Calculations on Mn3CrSe6 [R-3] with HSE06 hybrid DFT yield a theoretical energy band gap of 0.00 eV.
Calculations on defect chalcopyrite CdAl2Se4 with DD-r2SCANH with spin-orbit coupling yield a theoretical energy band gap of 3.54 eV. As measured, CdAl2Se4 (I-4) has an optical gap of 2.95 eV (assuming a direct transition, at room temperature, by optical transmittance and reflectance, on a single crystal).
Calculations on Sr2HfO4 [P42/ncm] with G0W0 with spin-orbit coupling yield a theoretical energy band gap of 6.19 eV.
Calculations on HgSnS3 [P2_1/m] with DD-RSH-CAM with spin-orbit coupling yield a theoretical energy band gap of 1.46 eV.
With HSE06 hybrid DFT, we obtain for ordered Hf0.75Zr0.25O2 [I-42m] a theoretical energy band gap of 6.16 eV.
Calculations on spinel CdIn2O4 [Fd-3m] with HSE06 hybrid DFT yield a theoretical energy band gap of 2.54 eV.
Calculations on rhombohedral YOF [R-3m] with DD-r2SCANH with spin-orbit coupling yield a theoretical energy band gap of 8.24 eV. In experiments on it, the band gap is 7.2 eV (powder).
Calculations on CsFeSiO4 [Pna2_1] with HSE06 hybrid DFT yield a theoretical energy band gap of 4.64 eV.